First-principles data

[MS2] orthorhombic PdCuAuIn (Pmmm), at 4.5 GPa: DOS within ~0.2 eV of EF = 0.357 states/eV per atom, avg. Fermi velocity vF = 7.745 10⁵ m/s
[SevenNet-0 (machine-learned potential)] monoclinic Li6H2ClF3 (Cm) (remark: doubtful: it relaxed to a cell whose proportions differ from the given one's by over 8%): frequency of the lowest Γ-point optical mode (negative values denote imaginary frequencies) = 119.8 1/cm
[LDA] trigonal Cs2TaBr6 (P-3m1): DOS within ~0.2 eV of EF = 0.864 states/eV per atom
[PBEsol] tetragonal zirconium diselenide (ZrSe2) (P4/nmm), on the lattice of PuSe2: DOS within ~0.2 eV of EF = 0.552 states/eV per atom
[PET-OMat-S (machine-learned potential)] orthorhombic NbMo3C4 (Fmm2): polycrystalline shear modulus in the Voigt-Reuss-Hill approximation = 202.6 GPa, Young's modulus E in the Hill approximation = 502.5 GPa, ν_VRH = 0.240, aggregate compressional wave velocity VP = 8.451 km/s, transverse sound velocity vt of the polycrystalline aggregate = 4.941 km/s, ΘD (elastic) = 739.6 K
[SevenNet-l3i5 (machine-learned potential)] rhombohedral InGaSb2 (R-3m): cell volume per atom = 26.8 Å^3/atom
[LDA] CuAuNiSn2 (P3m1): calculated band gap = 0.00 eV
[HSE03] NbPt6Ga (P4/mmm): calculated band gap = 0.00 eV
[PBEsol+DMFT] tetragonal Mn2NiSi (I4/mmm): maximum long-time d-shell magnetic moment in the paramagnetic phase = 2.785 Bohr magnetons, largest unscreened (instantaneous) d-shell local moment = 3.119 Bohr magnetons
[r2SCAN] Ba2AlNbO6 (Fm-3m) (remark: doubtful): directionally averaged hole effective mass (harmonic mean) = 1.231 m₀
[r2SCAN] orthorhombic MgZn3STe3 (Amm2): calculated Eg (direct) = 0.960 eV
[LDA] triclinic C28H26N4S4 (P-1), at 3 GPa: calculated Eg (direct) = 0.729 eV
[PBEsol] tetragonal Hg2GeS4 (I-42m): directionally averaged hole effective mass (harmonic mean) = 0.332 m₀, optical transition energy (median) = 4.473 eV
[rVV10] Hf3S4Te2 (C2/m): DOS within ~0.2 eV of EF = 0.159 states/eV per atom
[HSEsol] Cd6S2SeTe3 (Cm), -1% biaxial strain in the (001) plane: calculated Eg (direct) = 1.093 eV
[PBEsol] SmRhP (I41md): mass density = 8.311 g/cm^3, mean nearest-neighbour distance = 2.566 Å, lattice constant a = 4.041 Å, cell parameter along the c axis = 13.91 Å, average of the 12 shortest interatomic distances from the Sm site = 3.081 Å
[optPBE-vdW] tetragonal MoCo4Al5 (P4/mmm), -1.2% biaxial strain in the (001) plane: cell volume per atom = 12.4 Å^3/atom
[PBEsol] MnOs6Al5 (Cmmm) (remark: doubtful): spin polarisation in the vicinity of the Fermi level = 4.97 %, maximum local spin moment = 2.309 Bohr magnetons
[PBEsol] Mg2PbS3 (P-3m1): cell volume per atom = 20.1 Å^3/atom
[r2SCAN] monoclinic antimony pentoxide (Sb2O5) (C2/c): cell volume per atom = 11.5 Å^3/atom; vs experiment: volume = 11.37 Å³/atom (diffraction)
[PET-MAD-S 1.6 (machine-learned potential)] monoclinic Ba2Bi2O7 (C2/m), -3.6% biaxial strain in the (010) plane: cell volume per atom = 21.1 Å^3/atom
[r2SCAN] trigonal AuSnSb (P3m1) (remark: doubtful): energy relative to the P-43m phase = -83.10 meV/atom
[HISS] tetragonal KRb3Li4Te4 (I4mm), -1.5% biaxial strain in the (001) plane: calculated Eg (direct) = 3.471 eV
[r2SCAN] orthorhombic BaIr2Ga5 (Immm): enthalpy of formation = -0.56 eV/atom